First-principles data

formula	space group	system	method	remark	calculated band gap [eV]	experimental value
θ-TaN	P-6m2	-3.6% (10-10) biaxial strain, out-of-plane dimension fixed	vdW-DF3-opt2	-	0.00	unstrained TaN (ε, hexagonal, P-62m): band gap 0 eV (a metal, no gap)
Sc3Y2Ga2N7	R3m	on the lattice of Sc3In2Ga2N7	r²SCAN	-	0.72	-
PuSi3	Pm-3m	-	HISS	not the ground state	0.00	-
thortveitite-type Mg2As2O7	C2/m	[010] axis strained by +2%, remaining dimensions unchanged	HSE06	-	5.27	-
Li4Zn3	P6/mmm	-	SCAN	-	0.00	-
spinel CdAl2O4	-	under 4 GPa	optB88-vdW	-	3.03	-
Ru2CuAl6	C2/m	under 5 GPa	PBEsol	-	0.00	-
delafossite CuInO2	-	under uniaxial strain of -1.5% in the [1-100] direction	GW (G0W0 from PBE)	-	1.46	-
Ba2MnP2O8	C2/m	-0.8% (001) biaxial strain	PBEsol+DMFT	-	4.77	-
MnHgI2	C2/m	-	HSE06	-	3.03	-
YGaCu2O2Se2	P4mm	-	HSE06	-	0.00	-
Rh2CoBi	I4/mmm	ferromagnetic alignment	HSE06	-	0.00	-
BaAu2AlSn	P4/nmm	-	r²SCAN	-	0.00	-
Cu2GeTe3	Immm	-	HSE06	-	0.00	-
Ag5NiSn2	R3m	at the lattice parameters of Cu5NiSn2	HSE06	-	0.00	-
WTiSn2Se8	C2/m	+1% (001) biaxial strain	HSE06	-	0.00	-
double perovskite Sr2AlTaO6	Fm-3m	+0.5% (110) biaxial strain	PBEsol	-	3.54	-
Bi2Te3	P-3m1	+1% (0001) biaxial strain	GLLB-SC	-	1.19	unstrained Bi2Te3 (tetradymite-type, R-3m): band gap 0.13 eV (300 K)
wolframite-type NiMoO4	P2/c	-2% (001) biaxial strain	evGW0@r2SCAN	-	2.99	unstrained NiMoO4 (P2/c): band gap 1.7 eV (polycrystal, 295 K, optical reflectance edge)
Ba3BiO	Pm-3m	+2% biaxial strain in the (111) plane, other dimensions held	MN12-SX	-	0.00	-
MnCo4Te6	R-3	-	r²SCAN	not the ground state	0.00	-
Na2InAlSe4	I-4	-	WC	-	1.89	-
Ag5Pd3	P2/m	at the lattice parameters of Ag5Cu3	HSE03	-	0.00	-
NaAgMnTe2	Cm	under 1.5 GPa	N12-SX	-	1.56	-
MgCd3Zn2Se6	Cm	-1.5% (001) biaxial strain, out-of-plane dimension fixed	GLLB-SC	-	2.04	-
ScBi3Sb2Se9	P3m1	-	vdW-DF2	-	0.34	-
RbNaCu4Cl4I2	Pm	-	DSH	-	5.06	-
MoS3	Pnma	-	M06-2X	-	3.71	-
Fe2AgGa3	P4/mmm	FM ordering	PBEsol	-	0.00	-
Co4Pt5Cu	P4/mmm	+1% (001) biaxial strain	LDA	-	0.00	-
Zn2SeTe	Cm	-	PBE0	-	2.11	ZnSe0.5Te0.5 (alloy, F-43m): band gap 2.3 eV
lithium niobate-type ZnGeO3	-	under 4.5 GPa	HSE06	-	3.94	-